PBEsol gives Al8N7As [Fmm2] a mean atomic volume of 11.6 Å³/atom.
r2SCAN0 predicts that orthorhombic Zn2OCl2 [Fddd, #70] has a calculated bandgap energy of 5.01 eV.
HSE06+D3(BJ) predicts that trigonal SnPt3Te8 [P-3m1, #164] (-1% biaxial strain in the (0001) plane) has a calculated bandgap energy of 0.00 eV.
OFR2 predicts that rhombohedral Ta2Al3Ti2 [R-3m, #166] has a mean atomic volume of 16.2 Å³/atom.
MACE-MPA-0 (machine-learned potential) predicts that tetragonal Sr3Sc2O7 [I4/mmm, #139] (+1.5% biaxial strain in the (001) plane, other dimensions held) has an E_strained − E_unstrained of 5.264 meV per atom and a direction-averaged in-plane stress σ_ip (positive for tension) of 3.648 GPa.
r2SCAN gives trigonal Ni6FeIr [P-3m1, #164] a mean atomic volume of 11.3 Å³/atom.
r2SCAN gives tetragonal Cr2Co8In5Ga [I4/mmm, #139] a ΔH_f of 0.15 eV per atom.
HSE06 gives PbWO4 [C2/c] (on the lattice of CeWO4) a calculated bandgap energy of 2.39 eV. In experiments on unstrained PbWO4 (I41/a), the band gap is 4.7 eV (thermoluminescence and photocurrent).
PBEsol+DMFT predicts that hexagonal LuNi5 [P6/mmm, #191] (+2% uniaxial strain along [0001]) has a calculated bandgap energy of 0.00 eV.
rVV10 predicts that Ge2H4O2SSe [Pc] (at 3 GPa) has a directionally averaged hole effective mass (harmonic mean) of 0.989 mₑ.
r2SCAN predicts that triclinic Rb2Sb2SSe3 [P1, #1] has a transverse wave speed c_T in a polycrystalline solid of 1.228 km s⁻¹ and a Debye temperature from elastic constants of 123.9 K.
HSE06 gives Li4RhO4 [I4/m] a K_0 of 69 GPa.